When tetragonal Au5Co(101) (No. 123) (11.1 Å film) is calculated with HSE12s, the calculated bandgap energy is 0.00 eV.

We ran r2SCAN on the (11-20) surface of CsPbBiCl6 (P312) (3.7 Å film) and found that its calculated bandgap energy is 3.51 eV.

We ran TM on orthorhombic ordered Zr0.5Ti0.5AsTe(100) (No. 44) (5.4 Å film) and found that its calculated bandgap energy is 0.00 eV.

When tetragonal Br2Cl4Rb2Zr (No. 87) is calculated with WC, the calculated bandgap energy is 3.27 eV. In experiments on Br2Cl4Rb2Zr (alloy, Fm-3m), the optical gap is 3.78 eV (optical band gap).

We ran HSE06 on the (100) surface of Zr4N5 (I4/m) (7.2 Å film) and found that its calculated bandgap energy is 0.00 eV.

We ran HISS on rhombohedral Cr7Nb6(10-11) (No. 166) (8.3 Å film) and found that its calculated bandgap energy is 0.00 eV.

When monoclinic ordered In0.3Ga0.5Al0.2P0.6As0.4 (No. 5) is calculated with r2SCAN+D3(BJ), the calculated bandgap energy is 1.42 eV.

We ran PBEsol+D3(BJ) on orthorhombic Br3ClCs2Hg (No. 71) and found that its calculated bandgap energy is 1.34 eV.

When monoclinic GeMgPb2S2Se2 (No. 5) is calculated with MN15, the calculated bandgap energy is 1.98 eV.

We ran HSE06 on monoclinic ordered CaMg5Al0.5InGa0.5 (No. 5) and found that its calculated bandgap energy is 0.00 eV.

When tetragonal ordered Ba0.5Sr0.5MgBi2(100) (No. 107) (4.6 Å film) is calculated with SOGGA, the calculated bandgap energy is 0.21 eV.

When Ba6Au3SbAs2 (Immm) is calculated with LDA, the calculated bandgap energy is 0.43 eV.